First-principles data

With HSE06, we obtain for BaPt4Si4 [I4/m, #87] a density of states within about 0.4 eV of the Fermi energy of 0.193 states/eV per atom.
With PET-MAD-S 1.6 (machine-learned potential), we obtain for Ca(Sr) (site 1 of 2) in LiSr3Ru2O9 [P-3, #147] (1 in 9) (remark: doubtful: the cell's symmetry or starting geometry may have kept it from a lower structure) a substitution energy E_sub of 0.5 eV.
Calculations on TlSe-type InGaTe2 with LDA yield a calculated band gap of 0.0 eV.
With HSE06, we obtain for YbTaO4(010) [P2/c, #13] (5.3 Å film) (remark: 4f levels left out) a calculated minimum vertical band gap of 6.361 eV.
With PBEsol, we obtain for Cu(Cr) in TaCrB4 [P6/mmm, #191] (1 in 4) a unit-cell parameter a of 3.048 Å, a c-axis lattice parameter of 6.237 Å, a mean distance between the dopant and its 12 nearest neighbours of 2.317 Å and a ΔV_atom/V_atom of 1.163 %.
Calculations on CdPo(110) [F-43m, #216] (14.2 Å film) with N12-SX yield an ionisation energy of 5.0 eV.
With PBEsol, we obtain for WRh(101) [P4/mmm, #123] (6.7 Å film) a density of states within about 0.2 eV of the Fermi energy of 0.867 states/eV per atom.
Calculations on Pb substituting for Ag (13-fold site) in Ag2Cu [P4/nmm] (1 in 16) with SCAN+rVV10 yield a density of states within about 0.4 eV of the Fermi energy of 0.275 states/eV per atom.
Calculations on V(Ge)^{0} in wurtzite-stannite Cu2MnGeS4 (32-atom cell) with HSE06 yield a calculated widest band gap in the vicinity of the Fermi level of 0.761 eV, a calculated energy gap between occupied and unoccupied states of 0.000 eV, a net magnetic moment of the simulation cell (spin only) of 16 μ_B and a largest on-site spin moment of 4.383 μ_B. Experimentally, undoped Cu2MnGeS4 (Pmn21) has a band gap of 1.9 eV.
With PBEsol, we obtain for InAl5 [P4/mmm] a lowest zone-center optical phonon frequency (negative if imaginary) of 35.42 cm^-1.
Calculations on GaAlBAs3(100) [Imm2, #44] (11.3 Å film) with PBEsol (remark: doubtful) yield a workfunction of 4.8 eV.
Calculations on Cr(Mo) (next to 6 Se) in NbMo3Se4Te4 [P3m1, #156] (1 in 9) with LDA (remark: doubtful: a missing or small moment may come from starting with too little spin, or none) yield a net magnetic moment of the simulation cell (spin only) of 0.038 μ_B.
Calculations on Hf(Sc) in ScIn [P4/mmm, #123] (1 in 16) with PET-OMAD-S (machine-learned potential) yield a substitution energy E_sub of 0.7 eV.
Calculations on O substituting for N (site 4 of 5) in Hf8CN5 [P1] (1 in 10) with BEEF-vdW yield a density of states within about 0.4 eV of the Fermi energy of 0.461 states/eV per atom.
With HISS, we obtain for FePt4(110) [I4/m, #87] (13.0 Å film) (remark: doubtful: the cells may be in different spin or electronic states, so their differences needn't come from the stated change) a density of states within about 0.2 eV of the Fermi energy of 0.355 states/eV per atom, an electron spin polarization in an energy window around EF of -27.31 % and a largest on-site spin moment of 3.833 μ_B.
With r2SCAN, we obtain for Hf5In [P4/mmm, #123] a unit-cell parameter a of 3.136 Å and a c-axis lattice parameter of 13.59 Å.
With rVV10, we obtain for Al substituting for In (site 1 of 2) in In3Te4 [R-3m] (1 in 12) a substitution energy E_sub of 0.0 eV.
With r2SCAN, we obtain for Ru4Rh5 [I4/mmm, #139] a calculated band gap of 0.0 eV.
Calculations on Si3Ge2Sn [I-4m2, #119] with LDA yield a C33 of 130.6 GPa, a C44 of 62.82 GPa, a Poisson's ratio (Voigt–Reuss–Hill average) of 0.224 and a Vickers hardness HV from an empirical formula of 7.982 GPa.
With HSE06+D3, we obtain for an isolated sheet of TiSnPt2Se8 [Cm, #8] (3 layers) (remark: doubtful: the reference from which the result counts may be unsound) an ionisation energy of 5.8 eV.
Calculations on YPo [Fm-3m, #225] with PBEsol yield an average volume per atom of 31 Å^3/atom. In experiments on it, the volume is 30.53 Å³/atom (diffraction).
With r2SCAN+SOC, we obtain for Si(P) in BaGaP2O8 [C2/m, #12] (1 in 6) a density of states within about 0.4 eV of the Fermi energy of 0.745 states/eV per atom.
Calculations on SrCa2Zn2Ga7 [R-3m, #166] with PET-OMat-S (machine-learned potential) yield a G_VRH of 28.33 GPa, an isotropic Young's modulus in the Voigt–Reuss–Hill (VRH) scheme of 70.31 GPa, a C11 of 86.38 GPa, a C12 of 18.47 GPa, a C13 of 27.23 GPa and a C33 of 89.31 GPa.
With r2SCAN+D3(BJ)-ATM, we obtain for a neutral Se vacancy (site 7 of 7) in Zn8SSe7 [P3m1] (48-atom cell, from the pure elements) (remark: doubtful: it includes the strain energy of another functional's geometry) a defect formation enthalpy ΔHf of 4.1 eV.